- monoclinic AsAu₂O₈P (space group C2, no. 5): r²SCAN+D3(BJ)-ATM average high-frequency dielectric constant 4.000, mean long-wavelength refractive index 2.000
- monoclinic CGa₃GeN₃ (space group Pm, no. 6): PBEsol cell volume per atom 11.5 Å^3/atom
- tetragonal TiNbNi intermetallic (space group I4mm, no. 107): PBEsol bulk modulus K 177 GPa
- orthorhombic TaRuPtCu intermetallic (space group Pmmm, no. 47): HSE06 computed band-gap energy 0.00 eV
- tetragonal ordered Cd₀.₄Zn₀.₆O (space group I4̄m2, no. 119): HSE03 computed minimum direct energy gap 1.377 eV; vs lab value: Cd0.4Zn0.6O (alloy, wurtzite, P63mc): optical gap = 2.95 eV (direct, electrodeposited polycrystalline film, optical transmission)
- tetragonal YHfZr₂ intermetallic (space group P4/mmm, no. 123): r²SCAN cell volume per atom 24.8 Å^3/atom
- Sc2CF2 (space group P-3m1): r²SCAN+D3(BJ) min. optical phonon freq. at Γ (imag. as negative) 191.8 cm^-1
- Ba2GeO4 (space group Pnma): SevenNet-0 (machine-learned potential) highest Γ-point phonon frequency of the simulation cell 703.7 cm^-1
- rhombohedral CaYIrRh₃ intermetallic (space group R3m, no. 160), +2.4% shear, axes [0001] and [11̄00]: LDA density of states N(E) averaged over approximately E_F ± 0.2 eV 0.857 states/eV per atom
- monoclinic AgRh₃Cu₆ intermetallic (space group Pm, no. 6): PET-OMat-S (machine-learned potential) formation energy from the elements 0.11 eV atom⁻¹
- rhombohedral La₂PtAl₃ intermetallic (space group R3̄m, no. 166): r²SCAN ρ_0λ along c 14.33 10⁻¹⁶ Ω m²
- Zn3CdSn8 (space group Pm-3m): HISS (remark: doubtful: differences from other cells or methods may come from unequal k-meshes, smearings or other settings; without LO-TO splitting) highest Γ-point phonon frequency 146 cm^-1
- cubic MoTi₂Al intermetallic (space group Fm3̄m, no. 225): MS2 formation energy from the elements -0.33 eV atom⁻¹
- tetragonal Ti₄MoAl intermetallic (space group P4/mmm, no. 123): PET-MAD-S 1.6 (machine-learned potential) (remark: without LO-TO splitting) highest Γ-point phonon frequency 311 cm^-1
- trigonal indium aluminum phosphide In₂AlP₃ (space group P3̄m1, no. 164), (0001) plane strained biaxially by -1%: r²SCAN density of states N(E) averaged over approximately E_F ± 0.2 eV 0.438 states/eV per atom, direction-averaged Drude plasma frequency 5.190 eV, intraband plasma frequency ω_p (E ∥ ab) 5.172 eV, c-axis Drude plasma frequency 5.225 eV, (ρλ)_avg over directions 13.19 10⁻¹⁶ Ω m², (ρλ)_ab 12.91 10⁻¹⁶ Ω m²
- ZnCdSSe (space group Cm), +0.5% biaxial strain in the (001) plane: LDA computed band-gap energy 0.81 eV; vs lab value: Cd0.5Zn0.5S0.5Se0.5 (wurtzite, P63mc): band gap = 2.45 eV (film, 300 K, optical transmission)